At the PBE+D3(BJ) level, ZnB2I8 (P-3m1) shows a volume of 38 A^3/atom.
According to DFT (PBE), hexagonal HgCdTe2 (#187) (external pressure of 2 GPa) has a volume of 33 A^3/atom.
At the r2SCAN meta-GGA level, orthorhombic Zn3MgTe4 (#38) shows a volume of 30 A^3/atom.
At the PBE+U level, tetragonal MnK2As2O7 (#113) shows a volume of 18 A^3/atom.
At the SevenNet-0 (machine-learned potential) level, MgNb2O6 (Pbcn) shows a volume of 12 A^3/atom. Experimentally, it has a volume of 11.31 Å³/atom (diffraction).
According to MACE-MPA-0+D3(BJ) (machine-learned potential), beta-trisilicon tetranitride (#176) has a volume of 10 A^3/atom. When Si3N4 (P63/m) is measured, the volume is 10.39 Å³/atom (200 K, diffraction).
According to DFT-LDA, tetragonal SnSi2Ge3 (#119) has a volume of 23 A^3/atom.
According to r2SCAN meta-GGA, Al2B3Sb5 (R3m) has a volume of 22 A^3/atom.
According to DFT (PBEsol), Cu4Ti3Al (Im-3m) has a volume of 14 A^3/atom.
At the DFT (PBE) level, cubic PdFeV6 (#200) shows a volume of 13 A^3/atom.
At the DFT (PBEsol) level, cubic PbInNb6 (#200) (biaxially strained by +3% in the (001) plane) shows a volume of 19 A^3/atom.
According to PET-MAD-S 1.6 (machine-learned potential), galena (PbS) (Fm-3m) (+1.2% uniaxial strain along [111]) has a volume of 27 A^3/atom. When unstrained PbS (Fm-3m) is measured, the volume is 25.91 Å³/atom (150 K, diffraction).
At the PET-OMAD-S+D3(BJ) (machine-learned potential) level, trigonal Hf3SSe5 (#156) (external pressure of 4 GPa) shows a volume of 21 A^3/atom.
At the MACE-MPA-0 (machine-learned potential) level, WVO4 (Cmmm) (remark: doubtful: it relaxed to a cell whose proportions differ from the given one's by over 8%) shows a volume of 12 A^3/atom.
According to PET-MAD-S 1.6 (machine-learned potential), monoclinic Zn2GeSiN4 (#4) (biaxially strained by -0.5% in the (001) plane) has a volume of 11 A^3/atom.
At the MACE-MPA-0 (machine-learned potential) level, tetragonal Nb2SrBaO6 (#123) shows a volume of 14 A^3/atom.